Relaxed structures from a DFT study of W on La's site in LaAlO3 (R-3c)

They can include metastable forms and reference structures, such as a clean host or a free molecule. Learned potentials proposed many of the starting structures, and made any amorphous part.

A periodic cell (Al16La15O48W, charge +2, atomic moments summing to 0.9 μB), relaxed in r2SCAN with forces of up to 0.25 eV/Å left:
80
Lattice="-5.3688 3.0997 8.7405 -5.3688 -3.0997 -8.7405 0 -6.1993 8.7405" pbc="T T T"
W -6.022 -2.712 -5.77
Al -5.303 -6.087 -4.362
Al -2.737 -1.646 -4.364
O -6.444 -2.454 -3.757
O -5.162 -4.791 -3.038
O -3.778 -2.457 -3.049
Al -5.306 -3.125 -2.226
O -6.839 -3.743 -1.25
O -5.491 -1.474 -1.267
La -5.337 -6.16 -1.119
La -2.688 -1.569 -1.127
La -8.072 -1.531 -1.022
O -4.147 -3.799 -0.795
Al -8.062 -4.612 -0.02
O -6.596 -5.394 0.96
O -3.969 -0.855 0.954
O -8 -3.104 1.1
La -5.419 -3.062 1.101
O -6.661 -0.83 1.087
O -9.37 -0.749 1.099
O -5.478 -7.851 1.242
O -3.879 -5.601 1.241
O -1.28 -0.63 1.244
O -2.478 -3.122 1.255
Al -5.385 -6.176 2.155
Al -8.055 -1.536 2.22
Al -2.698 -1.523 2.159
O -6.867 -7.016 3.133
O -2.697 0.187 3.119
O -5.337 -4.724 3.29
La -8.08 -4.581 3.285
La -2.681 -4.627 3.293
O -9.27 -2.423 3.304
O -6.643 -2.359 3.283
O -3.952 -2.256 3.295
O -7.857 -0.026 3.281
La -5.421 0.003 3.294
O -4.457 -7.501 3.384
O -1.111 -1.687 3.399
Al -5.346 -3.099 4.388
O -2.781 -6.203 5.406
O -9.386 -4.04 5.356
O -4.008 -3.863 5.406
O -1.362 -3.811 5.395
La -8.024 -1.56 5.432
O -6.545 0.886 5.353
La -5.378 -6.189 5.481
O -6.676 -3.913 5.483
O -5.352 -1.547 5.493
La -2.677 -1.537 5.491
O -7.921 -6.289 5.571
O -3.866 0.684 5.551
Al -2.725 -4.608 6.514
Al -8.063 -4.64 6.568
Al -5.371 0.026 6.565
O -8.152 -3.008 7.547
O -4.103 -5.35 7.61
La -5.422 -3.056 7.602
O -2.733 -3.04 7.605
O -6.833 -0.671 7.566
O -1.41 -5.386 7.656
O -9.463 -5.344 7.673
O -5.42 1.598 7.663
O -6.783 -5.332 7.774
O -4.146 -0.76 7.775
Al -5.391 -6.19 8.719
Al -0.003 -6.183 8.723
Al -8.033 -1.544 8.756
O -6.602 -2.361 9.646
La -2.818 -4.558 9.665
La -8.032 -4.688 9.853
O -3.934 -2.358 9.933
La -5.31 0.035 9.858
O -5.314 -4.706 9.95
Al -5.421 -3.056 10.921
O -6.959 -3.743 11.911
O -5.558 -1.375 11.901
O -4.217 -3.761 12.228
Al -2.8 -4.572 13.144
La -5.457 -3.032 14.225

A periodic cell (Al16La15O48W, charge -3), relaxed in r2SCAN with forces of up to 0.10 eV/Å left:
80
Lattice="-5.3688 3.0997 8.7405 -5.3688 -3.0997 -8.7405 0 -6.1993 8.7405" pbc="T T T"
W -4.885 -2.257 -5.469
O -4.066 -2.312 -3.327
O -5.315 -4.756 -3.152
O -6.865 -2.436 -3.172
Al -5.388 -3.125 -2.217
La -5.372 -6.221 -1.108
O -3.934 -3.743 -1.114
La -2.697 -1.565 -1.085
La -8.046 -1.541 -1.096
O -5.442 -1.545 -1.126
O -6.621 -3.96 -1.02
Al -0.01 -0.033 0.024
O -4.179 -5.336 0.982
O -9.412 -0.966 0.979
O -1.458 -0.785 0.962
O -5.34 -7.779 1.131
O -6.844 -5.588 1.068
O -2.617 -3.151 1.129
La -5.38 -3.07 1.072
O -4.098 -0.912 1.091
O -6.764 -0.749 1.054
O -7.938 -3.161 1.155
Al -5.412 -6.121 2.132
Al -8.089 -1.563 2.185
Al -2.649 -1.548 2.201
O -5.536 -4.582 3.17
O -2.866 0.006 3.246
O -6.672 -7.029 3.287
O -3.823 -6.631 3.281
La -8.073 -4.665 3.282
La -2.658 -4.604 3.275
O -9.297 -2.482 3.302
O -3.975 -2.399 3.308
O -1.319 -2.288 3.275
O -6.642 -2.179 3.296
O -8.122 0.007 3.261
La -5.369 -0.025 3.265
Al -0.013 -3.069 4.349
Al -5.38 -3.115 4.375
Al -2.676 1.511 4.365
Al -7.961 1.551 4.418
La -5.363 -6.318 5.368
O -4.097 -4.061 5.418
O -6.802 -3.807 5.409
O -1.417 -3.843 5.421
La -8.159 -1.528 5.39
La -2.639 -1.542 5.419
O -4.135 0.842 5.394
O -8 -6.234 5.495
O -9.473 -4.006 5.456
O -5.222 -1.619 5.535
O -6.785 0.574 5.48
O -2.524 -6.288 5.57
Al -8.046 -4.653 6.559
Al -2.698 -4.666 6.559
Al -5.363 -0.027 6.562
O -6.651 -5.323 7.645
O -8.159 -3.068 7.586
La -5.389 -3.14 7.644
O -2.821 -3.051 7.556
O -3.924 -0.6 7.645
O -5.485 1.583 7.568
O -9.352 -5.488 7.675
O -3.944 -5.501 7.703
O -1.272 -5.28 7.665
O -6.598 -0.872 7.734
Al -5.372 -6.197 8.731
Al -8.057 -1.572 8.732
Al -2.708 -1.559 8.728
O -4.156 -2.235 9.755
La -8.156 -4.703 9.924
O -5.26 -4.696 9.881
La -2.611 -4.731 9.9
O -6.832 -2.482 9.871
La -5.382 0.039 9.871
Al -5.374 -3.119 10.915
O -3.933 -3.743 11.996
O -5.458 -1.544 11.981
O -6.564 -3.988 12.121
La -5.335 -3.094 14.218

A periodic cell (Al16La15O48W, charge +2, atomic moments summing to 0.9 μB), relaxed in r2SCAN:
80
Lattice="-5.3688 3.0997 8.7405 -5.3688 -3.0997 -8.7405 0 -6.1993 8.7405" pbc="T T T"
W -5.706 -3.163 -5.076
O -4.339 -2.372 -3.738
O -5.479 -4.525 -3.475
O -6.821 -2.399 -3.18
Al -5.38 -3.106 -2.16
O -3.896 -3.85 -1.323
La -5.364 -6.187 -1.098
La -8.041 -1.582 -1.118
O -5.261 -1.567 -1.117
La -2.68 -1.524 -1.083
O -6.582 -3.927 -0.97
O -5.492 -7.573 0.829
O -6.953 -0.731 0.949
O -1.591 -0.649 0.859
O -4.162 -5.285 0.957
O -2.711 -3.069 1.045
O -8.256 -2.957 1.032
La -5.322 -3.122 1.093
O -6.854 -5.381 1.322
O -4.19 -0.797 1.275
Al -5.297 -6.255 2.15
Al -2.657 -1.557 2.143
O -10.059 -0.395 2.155
Al -7.957 -1.594 2.321
O -3.736 -6.897 2.991
O -6.497 -2.412 3.08
O -1.075 -2.149 3.093
La -2.683 -4.694 3.254
La -8.04 -4.629 3.299
La -5.347 0.002 3.288
O -6.343 -7.404 3.372
O -5.304 -4.788 3.383
O -3.835 -2.421 3.382
O -7.731 -0.075 3.361
O -2.426 -0.075 3.361
O -9.117 -2.488 3.476
Al -10.693 -3.114 4.34
Al -5.343 -3.129 4.371
Al -2.694 1.543 4.394
O -1.469 -3.8 5.297
O -8.042 -6.172 5.376
O -2.852 -6.22 5.401
O -6.82 -3.795 5.379
O -5.429 -1.503 5.387
O -4.142 0.853 5.377
La -5.348 -6.176 5.468
La -7.993 -1.555 5.479
La -2.738 -1.633 5.491
O -4.137 -3.858 5.626
O -9.541 -3.904 5.657
O -6.86 0.817 5.678
Al -2.689 -4.661 6.533
Al -8.035 -4.659 6.574
Al -5.364 -0.007 6.582
O -1.218 -5.461 7.376
O -6.578 -5.424 7.503
O -3.906 -0.815 7.49
O -8 -3.146 7.705
La -5.379 -3.116 7.668
O -2.563 -3.14 7.696
O -6.582 -0.858 7.742
O -9.239 -5.594 7.843
O -3.9 -5.468 7.767
O -5.212 1.5 7.863
Al -5.375 -6.195 8.74
Al -0.124 -6.114 8.709
Al -8.039 -1.552 8.728
Al -2.697 -1.547 8.754
O -4.139 -2.283 9.723
La -8.023 -4.647 9.823
O -5.445 -4.64 9.811
La -2.687 -4.615 9.796
La -5.38 -0.03 9.839
O -6.817 -2.338 9.97
Al -5.347 -3.106 10.92
O -3.813 -3.898 11.86
O -5.282 -1.566 12.039
O -6.509 -3.914 12.171
Al -8.045 -4.667 13.024
La -5.363 -3.094 14.172

A periodic cell (Al16La15O48W, charge +2, atomic moments summing to 0.9 μB), relaxed in r2SCAN:
80
Lattice="-5.3688 3.0997 8.7405 -5.3688 -3.0997 -8.7405 0 -6.1993 8.7405" pbc="T T T"
W -5.163 -3.903 -5.779
Al -8.012 -1.565 -4.372
O -5.251 -4.349 -3.785
O -6.77 -2.193 -3.138
O -4.013 -2.058 -3.081
Al -5.366 -3.03 -2.247
O -6.67 -4.074 -1.289
O -4.036 -3.959 -1.211
La -8.013 -1.55 -1.141
La -2.74 -1.516 -1.134
La -5.353 -6.215 -1.02
O -5.466 -1.667 -0.887
Al -5.359 -9.267 -0.001
Al -8.022 -4.667 -0.022
O -2.539 -2.965 0.947
O -5.167 -7.663 1.004
O -6.672 -5.434 1.044
O -7.86 -3.034 0.972
La -5.324 -3.15 1.074
O -3.91 -0.684 1.083
O -4.009 -5.252 1.169
O -9.463 -0.857 1.189
O -6.706 -0.577 1.258
O -1.119 -0.547 1.52
Al -7.941 -1.597 2.128
Al -5.361 -6.233 2.212
Al -2.705 -1.535 2.204
O -9.463 -2.463 3.099
O -6.774 -7 3.182
O -3.995 -2.466 3.16
O -1.203 -2.289 3.21
O -3.987 -6.795 3.334
La -8.002 -4.727 3.282
O -5.524 -4.653 3.32
La -2.726 -4.7 3.292
O -6.751 -2.251 3.339
O -8.624 -0.126 3.344
La -5.297 0.017 3.305
O -2.801 -0.108 3.451
Al -2.769 -7.73 4.385
Al -5.357 -3.097 4.371
O -8.022 -6.087 5.347
La -5.406 -6.208 5.417
O -2.445 -6.117 5.394
O -3.992 -3.89 5.417
O -5.217 -1.503 5.381
O -6.758 0.676 5.382
O -9.386 -3.759 5.489
La -8.013 -1.553 5.499
La -2.701 -1.526 5.487
O -6.697 -3.753 5.564
O -1.318 -3.661 5.614
O -4.061 0.916 5.58
Al -5.382 -0.02 6.543
Al -8.053 -4.652 6.566
Al -2.687 -4.65 6.57
O -4.075 -5.565 7.49
O -9.411 -5.589 7.569
O -6.738 -5.482 7.648
La -5.352 -3.177 7.611
O -6.692 -0.944 7.553
O -4.014 -0.764 7.662
O -1.401 -5.44 7.779
O -8.14 -3.201 7.771
O -2.835 -3.179 7.751
O -5.56 1.485 7.778
Al -5.355 -6.191 8.741
Al -8.05 -1.561 8.716
O -5.241 -4.561 9.701
La -5.392 -0.174 9.683
La -8.047 -4.616 9.843
La -2.675 -4.599 9.877
O -6.702 -2.314 9.852
O -3.989 -2.195 9.968
Al -5.377 -3.14 10.932
O -6.759 -4.125 11.89
O -4.06 -3.932 12.024
O -5.508 -1.675 12.165
Al -5.387 -0.123 13.158
La -5.353 -3.167 14.213

A periodic cell (Al40La39O120W, charge +3), relaxed in r2SCAN:
200
Lattice="-2.6844 -4.6495 13.1107 8.0532 7.7492 8.7405 -13.4219 1.5498 4.3702" pbc="T T T"
O 1.615 2.441 3.043
O -2.424 -0.05 3.371
O -0.973 1.867 3.407
W -0.428 -0.074 3.756
Al -8.066 1.559 4.38
Al -2.726 1.57 4.414
O 0.979 0.75 5.007
O -9.638 0.869 5.341
O -4.163 0.855 5.336
O -2.632 3.134 5.367
La -5.379 3.123 5.47
La 0.031 3.146 5.478
O 2.551 3.059 5.463
O -6.861 0.748 5.619
O -1.492 0.671 5.588
Al -5.369 -0.001 6.568
Al -0.009 0.003 6.621
Al 2.685 4.641 6.574
Al -2.663 4.657 6.561
Al -10.577 -0.063 6.691
O -12.789 1.356 6.753
O -3.876 -0.741 7.504
O -6.557 3.874 7.495
O -1.206 3.901 7.517
O 4.149 3.884 7.547
O 0.093 1.54 7.617
La 5.342 6.199 7.63
O -1.178 -0.889 7.748
O -10.446 1.468 7.723
O -5.299 1.51 7.705
La -7.998 1.574 7.67
La -2.707 1.555 7.692
O -3.878 3.769 7.721
O 2.762 6.171 7.717
O -6.542 -0.882 7.761
O -9.213 3.824 7.8
O 1.469 3.833 7.771
Al -10.728 3.081 8.666
Al -5.357 3.109 8.745
Al 0.014 3.113 8.74
Al -2.681 -1.552 8.754
O -13.502 0.159 9.629
O 6.519 7.093 9.615
O -4.167 -2.231 9.71
O -6.839 2.423 9.75
O -1.451 2.391 9.714
La -10.671 0 9.836
La -5.365 -0.007 9.84
O -2.72 0.044 9.772
O -8.104 0.056 9.765
La -2.669 4.646 9.829
La -8.04 4.658 9.844
O -5.411 4.709 9.764
O -0.039 4.68 9.812
La 2.687 4.658 9.841
O 1.244 7.049 9.759
La 0.022 0.008 9.863
O 5.395 4.675 9.853
O -1.473 -2.364 10.004
O -6.831 -2.31 10.006
O -9.601 2.319 10.031
O -4.132 2.327 9.98
O 1.228 2.308 9.965
O -1.431 6.965 9.951
O 3.915 6.993 10.039
Al -8.055 1.553 10.935
Al -2.67 1.558 10.933
Al 0.007 6.199 10.926
Al 5.388 6.215 10.883
Al -5.343 6.202 10.951
O -11.933 0.81 11.786
O -6.579 0.784 11.879
O -1.203 0.785 11.853
O -3.905 5.394 11.867
O 1.479 5.441 11.894
La -8.05 -1.55 12.031
La -2.679 -1.497 11.999
La -5.365 3.091 12.026
La 0.001 3.104 12.022
La -2.645 7.729 11.972
La 2.619 7.753 12.02
O -10.691 -1.583 12.091
O -5.29 -1.591 12.087
O -9.255 0.683 12.124
O -3.889 0.698 12.135
O 1.47 0.69 12.107
La -10.684 3.14 12.075
O -8.006 3.067 12.077
O -2.6 3.063 12.085
O 2.74 3.072 12.067
O -6.578 5.359 12.119
O -1.225 5.38 12.128
O 4.216 5.366 12.133
O 0.063 7.722 12.077
O -5.201 7.708 12.254
Al -2.819 -4.541 13.014
Al -10.726 0.008 13.111
Al -5.362 -0.002 13.128
Al 0.001 0.019 13.117
Al 2.698 4.641 13.111
Al -8.03 4.651 13.126
Al -2.689 4.67 13.112
O -2.76 -2.95 13.958
O -12.215 -0.662 14.099
O -6.837 -0.689 14.11
O -1.482 -0.619 14.108
O -10.779 1.594 14.139
O -0.05 1.628 14.118
O -9.494 3.964 14.139
O -4.133 3.969 14.127
O 1.241 3.959 14.128
O -2.865 6.374 14.123
La -10.714 -3.089 14.198
O -8.098 -3.056 14.168
La -5.361 -3.067 14.16
La -8.04 1.538 14.197
La 2.685 1.538 14.212
O -5.402 1.587 14.163
La -2.677 1.562 14.211
La -5.371 6.165 14.204
La 0.057 6.168 14.184
O 2.659 6.234 14.157
O -6.81 3.859 14.33
O 3.921 3.86 14.338
La 5.263 6.104 14.282
O -9.52 -0.782 14.366
O -4.179 -0.815 14.442
O -1.454 3.951 14.369
Al -13.411 -1.553 15.325
Al -2.621 -1.596 15.266
Al -8.036 -1.545 15.301
Al -10.736 3.098 15.303
Al -5.367 3.112 15.295
Al 0.008 3.092 15.301
O -11.923 -2.299 16.232
O -6.489 -2.335 16.22
O 1.458 2.279 16.234
O -1.115 6.889 16.202
O -9.27 2.331 16.256
O -3.925 2.345 16.273
O -6.444 7.285 16.293
La -10.728 0.003 16.395
O -7.982 -0.044 16.45
La 0.008 0.003 16.399
La -5.378 0.074 16.391
O -1.253 2.209 16.447
La -8.079 4.59 16.392
La -2.653 4.617 16.414
La 2.662 4.617 16.408
O 5.42 4.619 16.433
O -5.377 4.673 16.413
O -9.233 -2.406 16.51
O -2.711 -0.12 16.502
O -13.377 -0.041 16.459
O -6.594 2.266 16.483
O 0.084 4.554 16.496
O -3.775 6.816 16.514
O -14.598 -2.485 16.591
Al -8.045 1.545 17.492
Al -2.691 1.546 17.494
Al 2.691 1.543 17.484
Al -5.313 6.194 17.469
Al 0.036 6.182 17.493
O -10.789 -1.515 18.536
O -9.503 0.849 18.487
O 1.24 0.792 18.491
O -4.136 0.892 18.52
O -8.074 3.14 18.526
O 2.575 3.138 18.494
O -2.722 3.161 18.517
O -1.455 5.517 18.496
O -6.824 5.563 18.458
La -13.397 -1.511 18.585
La -5.356 3.103 18.588
La 0.002 3.088 18.585
O -12.191 0.788 18.735
O -6.813 0.752 18.712
O -1.445 0.782 18.721
O -4.168 5.465 18.749
Al 2.678 4.657 19.643
Al -10.719 0.008 19.688
Al -8.044 4.643 19.662
Al -2.676 4.664 19.676
O 4.146 3.858 20.485
O -6.586 3.899 20.626
O -1.222 3.882 20.633
O -10.627 1.512 20.836
La -8.043 1.548 20.77
O -5.343 1.517 20.825
La -2.681 1.564 20.778
O -3.911 3.802 20.841
La -5.354 6.159 20.824
O -9.269 3.805 20.852
O 1.473 3.804 20.863
Al -5.357 3.096 21.856
Al 0.013 3.111 21.865
O -6.815 2.429 22.891
La -8.042 4.643 22.889
O -5.401 4.698 22.898
O -9.472 2.384 23.141

A periodic cell (Al40La39O120W, charge +1, atomic moments summing to 1.9 μB), relaxed in r2SCAN:
200
Lattice="-2.6844 -4.6495 13.1107 8.0532 7.7492 8.7405 -13.4219 1.5498 4.3702" pbc="T T T"
O -1.347 2.218 3.185
La -5.376 0.029 3.29
O 1.404 2.5 3.287
O -2.926 -0.064 3.388
Al -2.654 1.544 4.357
Al -8.061 1.571 4.371
La -5.346 3.11 5.446
La -0.035 3.069 5.399
O -2.568 3.194 5.359
O 2.896 3.172 5.375
La -2.688 -1.482 5.457
O -6.748 0.734 5.451
O -1.436 0.81 5.564
O -9.438 0.996 5.583
O -4.072 0.954 5.551
O 1.338 1.053 5.643
Al -5.371 0.009 6.548
Al -0.004 0.053 6.485
Al 2.674 4.65 6.542
W -13.2 0.79 7.374
O -1.293 -0.998 7.49
O -6.708 -0.923 7.539
O -9.4 3.633 7.529
O 1.351 3.719 7.536
La -2.684 1.566 7.631
O -4.017 3.728 7.554
O -1.333 3.913 7.644
La 5.328 6.199 7.595
O -9.421 -0.675 7.691
O -4.009 -0.74 7.652
O -11.227 1.452 7.738
O -5.527 1.494 7.731
La -7.996 1.571 7.651
O -6.703 3.926 7.652
O 4.04 3.939 7.667
O 2.527 6.14 7.737
O -0.153 1.462 7.784
Al -2.677 -1.558 8.73
Al -8.052 -1.538 8.737
Al -10.817 3.11 8.734
Al -5.366 3.109 8.733
Al -0.003 3.105 8.725
O -13.246 0.247 9.44
O -2.507 0.064 9.715
O -9.452 2.211 9.75
O -5.205 4.713 9.745
O 0.16 4.727 9.728
O -1.354 -2.375 9.818
O -7.875 0.049 9.755
La -5.356 -0.012 9.829
La 0.003 0.007 9.814
O -4.057 2.285 9.827
O 1.329 2.316 9.83
La -8.066 4.649 9.814
La -2.678 4.647 9.817
La 2.675 4.659 9.819
O -1.347 6.955 9.817
O 4.114 6.973 9.77
La -10.714 0.012 9.866
O -6.747 2.49 9.903
O -1.364 2.509 9.924
O 1.366 7.131 9.943
O -4.024 -2.176 9.956
O 6.902 7.192 10.212
Al -5.375 -3.102 10.938
Al -8.062 1.546 10.907
Al -2.679 1.557 10.909
Al 2.674 1.553 10.912
Al -5.375 6.2 10.91
Al 0.011 6.202 10.917
Al 5.357 6.223 10.948
O -9.373 0.61 11.92
O -4.006 0.616 11.91
O 1.359 0.615 11.918
O -12.076 0.75 11.927
O -6.691 5.258 11.919
O -1.327 5.269 11.906
O 4.062 5.251 11.903
La -8.042 -1.561 12.019
La -2.684 -1.525 12.02
O -6.689 0.842 12.02
O -1.319 0.827 12.004
La -10.763 3.12 12.001
La -5.366 3.067 11.985
La 0.001 3.098 12.001
O -4.011 5.478 12.027
O 1.359 5.463 12.027
La -2.66 7.744 11.966
O -4.07 -3.884 12.109
La -13.418 -1.57 12.077
O -10.882 -1.621 12.108
O -5.537 -1.605 12.095
O -0.162 -1.612 12.1
O -2.85 3.045 12.093
O 2.539 3.04 12.102
O -8.24 3.05 12.061
O -0.173 7.694 12.109
O -5.558 7.689 12.154
Al -2.675 -4.61 13.118
Al -10.743 -0.002 13.094
Al -5.372 0.003 13.104
Al -0.003 0.01 13.1
Al -2.672 4.647 13.094
Al -8.067 4.65 13.089
Al 2.697 4.653 13.104
O -2.497 -2.968 14.04
O -7.89 -3.032 14.108
O -10.612 1.623 14.08
O -5.206 1.616 14.109
O 0.162 1.622 14.112
La -5.398 6.085 14.084
O -7.85 6.299 14.112
O -2.505 6.277 14.105
O 2.839 6.267 14.109
La -10.717 -3.095 14.197
O -9.419 -0.803 14.195
O -4.052 -0.807 14.184
La -8.063 1.542 14.182
La -2.69 1.537 14.192
La 2.677 1.554 14.198
O -6.728 3.834 14.17
O -1.356 3.841 14.177
O 4.017 3.843 14.186
La 0.04 6.187 14.18
La -5.33 -3.07 14.267
O -12.106 -0.61 14.275
O -6.735 -0.604 14.285
O -1.37 -0.579 14.275
O -4.036 4.04 14.299
O 1.332 4.042 14.292
O -9.404 4.05 14.293
O -4.083 8.495 14.273
Al -2.606 7.738 15.245
Al -2.686 -1.574 15.304
Al -13.422 -1.548 15.303
Al -8.055 -1.542 15.289
Al -5.379 3.088 15.29
Al 0.002 3.11 15.281
O -4.086 6.836 16.214
O -14.746 -2.522 16.294
O -9.383 -2.484 16.284
O -6.708 2.168 16.275
O -1.343 2.206 16.286
O -12.061 -2.278 16.387
O -6.701 -2.276 16.387
La -10.742 -0.001 16.384
La -5.368 -0.011 16.379
O -2.862 -0.02 16.446
La -0.022 0.013 16.383
O -9.38 2.369 16.372
O -4.021 2.395 16.402
O 1.354 2.397 16.403
La -8.095 4.612 16.375
La -2.661 4.592 16.375
O -0.184 4.624 16.444
La 2.687 4.653 16.389
O -6.645 7.072 16.394
O -8.218 -0.056 16.473
O -5.558 4.593 16.477
O 5.191 4.576 16.492
Al -8.058 1.555 17.469
Al -2.694 1.555 17.474
Al 2.678 1.553 17.469
Al -5.401 6.126 17.513
O -10.558 -1.472 18.47
O -7.889 3.192 18.463
O -2.543 3.183 18.474
O 2.864 3.156 18.496
O 1.341 5.377 18.531
O -4.035 5.46 18.547
La -13.457 -1.498 18.59
O -12.11 0.728 18.563
O -1.361 0.749 18.551
O -6.736 0.77 18.572
La -5.38 3.067 18.574
La -0.006 3.112 18.565
O -9.421 0.964 18.664
O -4.048 0.956 18.668
O 1.325 0.957 18.668
O -1.349 5.581 18.665
O -6.72 5.654 18.694
Al -10.749 -0.004 19.653
Al -5.373 0.006 19.659
Al -8.061 4.666 19.663
Al -2.686 4.658 19.664
O -9.39 3.701 20.648
O -4.032 3.727 20.635
O 1.317 3.727 20.616
La -8.065 1.547 20.745
La -2.679 1.546 20.745
O -10.925 1.478 20.843
O -5.528 1.495 20.846
O -6.708 3.916 20.764
O -1.346 3.904 20.773
Al -5.37 3.102 21.837
Al 0.016 3.113 21.843
O -9.413 2.28 22.926
La -8.063 4.655 22.935
O -5.207 4.709 22.856
O -6.729 2.499 23.049

A periodic cell (Al40La39O120W, charge -1, atomic moments summing to 1.8 μB), relaxed in r2SCAN:
200
Lattice="-2.6844 -4.6495 13.1107 8.0532 7.7492 8.7405 -13.4219 1.5498 4.3702" pbc="T T T"
O -2.934 0.026 3.24
O -1.237 1.999 3.265
O 1.467 2.489 3.274
W -0.864 -0.218 3.591
Al -8.052 1.548 4.38
Al -2.746 1.633 4.397
Al -13.401 1.548 4.452
La 0.031 3.04 5.424
O 2.867 3.141 5.419
O -2.498 3.157 5.408
O -6.746 0.679 5.451
O -1.397 0.697 5.465
O -9.401 0.894 5.511
O -4.083 0.964 5.511
La -5.392 3.119 5.483
O 1.366 0.972 5.617
Al 2.678 4.638 6.55
Al -10.756 0.013 6.572
Al -5.367 0.002 6.556
Al 0.034 0.003 6.552
Al -2.678 4.65 6.561
O -1.264 -0.963 7.586
O -6.653 -0.94 7.595
O -9.308 3.73 7.631
O -3.957 3.696 7.607
O 1.397 3.697 7.603
O -6.634 3.986 7.647
O -1.282 3.97 7.648
La 5.356 6.189 7.602
O -9.331 -0.715 7.652
O -3.972 -0.681 7.665
O -10.736 1.511 7.7
La -8.082 1.541 7.654
O -5.53 1.514 7.697
La -2.691 1.54 7.673
O -0.184 1.493 7.711
O 4.079 3.965 7.654
O 2.5 6.158 7.678
Al -2.672 -1.562 8.746
Al -10.759 3.074 8.732
Al -5.365 3.093 8.747
Al -0.005 3.088 8.734
O -13.256 0.142 9.633
O -1.376 -2.419 9.826
La -10.76 0.045 9.764
O -7.871 0.03 9.789
La -5.365 -0.008 9.84
O -2.505 0.03 9.779
La 0.006 -0.012 9.839
O -4.084 2.207 9.844
O 1.281 2.22 9.84
La -8.064 4.634 9.826
La 2.66 4.63 9.809
O -5.179 4.68 9.79
La -2.681 4.651 9.84
O 0.167 4.671 9.785
O -1.376 6.87 9.813
O 4.015 6.856 9.75
O -4.056 -2.185 9.913
O -9.423 2.247 9.858
O -6.757 2.491 9.885
O -1.406 2.487 9.88
O 1.317 7.108 9.887
O 6.761 7.127 10.088
Al -8.044 1.544 10.931
Al -2.681 1.54 10.937
Al 5.308 6.138 10.861
Al -5.37 6.193 10.946
Al -0.001 6.187 10.922
O 4.036 5.265 11.91
La -8.06 -1.555 12.018
La -2.672 -1.575 12.037
O -9.331 0.606 11.979
O -3.953 0.592 12
O 1.405 0.597 11.978
O -12.031 0.816 12.004
O -6.637 0.873 12.014
O -1.271 0.874 12.014
La -10.72 3.09 12.012
La -5.371 3.105 12.031
La -0.006 3.092 12.024
O -6.661 5.242 11.954
O -1.296 5.26 11.962
O -3.977 5.522 12.039
O 1.377 5.507 12.026
La -2.676 7.747 12.04
O -0.142 7.717 12.047
La 2.635 7.738 12.023
O -4.029 -3.836 12.089
O -10.895 -1.608 12.098
O -5.538 -1.589 12.069
O -0.173 -1.592 12.075
O -8.208 3.056 12.085
O -2.856 3.062 12.068
O 2.506 3.06 12.069
O -5.584 7.705 12.11
Al -10.731 -0.015 13.108
Al -5.371 -0.013 13.121
Al -0.002 -0.016 13.122
Al -8.041 4.647 13.112
Al -2.686 4.644 13.118
Al 2.679 4.65 13.104
O -2.489 -2.996 14.054
O -7.859 6.228 14.134
O 2.845 6.24 14.141
O -3.966 8.407 14.09
O -7.872 -3.086 14.179
La -5.342 -3.111 14.213
O -9.451 -0.886 14.208
O -6.787 -0.606 14.239
La -2.684 1.532 14.213
O -10.572 1.579 14.152
La -8.057 1.55 14.204
O -5.206 1.575 14.167
O 0.185 1.579 14.157
La 2.685 1.553 14.204
O -6.768 3.773 14.216
O -1.388 3.759 14.196
O 4.003 3.788 14.175
O -2.491 6.209 14.164
La -0.008 6.208 14.215
La 5.38 6.183 14.216
La -5.331 6.265 14.238
O -4.121 -0.905 14.263
O -12.124 -0.619 14.272
O -1.42 -0.582 14.258
O -9.446 4.043 14.263
O -4.081 4.035 14.262
O 1.305 4.028 14.263
Al -13.422 -1.557 15.316
Al -2.671 -1.627 15.318
Al -8.052 -1.543 15.299
Al -10.74 3.094 15.299
Al -5.365 3.109 15.299
Al 0.006 3.089 15.297
O -14.743 -2.498 16.297
O -1.294 2.14 16.337
O -3.938 6.737 16.317
O -9.338 -2.477 16.35
O -12.031 -2.241 16.405
O -6.643 -2.166 16.398
La -10.755 -0.016 16.401
O -8.235 -0.017 16.431
La -5.378 0.041 16.387
La 0.006 -0.018 16.388
O -6.658 2.169 16.351
O -9.336 2.435 16.394
O -3.972 2.405 16.389
O 1.399 2.427 16.4
La -8.056 4.634 16.392
La -2.67 4.641 16.381
O -0.162 4.601 16.439
La 2.689 4.647 16.388
O -6.711 7.012 16.415
O -2.893 -0.081 16.464
O -5.538 4.606 16.462
O 5.201 4.598 16.462
Al -2.691 1.533 17.487
Al -8.059 1.551 17.487
Al 2.689 1.551 17.475
Al -5.338 6.2 17.479
Al 0.005 6.194 17.486
O -10.563 -1.52 18.539
O -7.879 3.137 18.532
O -2.519 3.139 18.523
O 2.863 3.126 18.535
O -12.145 0.664 18.585
O -6.78 0.675 18.587
O -1.407 0.667 18.572
O -9.458 0.94 18.619
O 1.297 0.939 18.629
O -4.095 0.965 18.636
La -5.367 3.119 18.585
La -0.006 3.1 18.568
O 1.311 5.328 18.555
O -4.063 5.378 18.593
O -1.374 5.578 18.64
La -13.469 -1.61 18.655
O -6.704 5.575 18.676
Al -10.743 0.001 19.673
Al 2.681 4.641 19.679
Al -8.042 4.65 19.68
Al -2.678 4.661 19.671
La -2.692 1.538 20.745
O -9.352 3.719 20.696
O -3.989 3.71 20.695
O 1.359 3.72 20.678
O -10.893 1.526 20.803
O -5.55 1.507 20.824
La -8.055 1.555 20.773
O -6.671 3.95 20.79
O -1.304 3.96 20.779
La -5.356 6.176 20.794
Al 0.003 3.092 21.84
Al -5.368 3.091 21.863
O -9.437 2.229 22.937
La -2.675 4.644 22.946
O -5.181 4.682 22.893
O -6.756 2.49 23.029
La -8.047 4.648 22.974
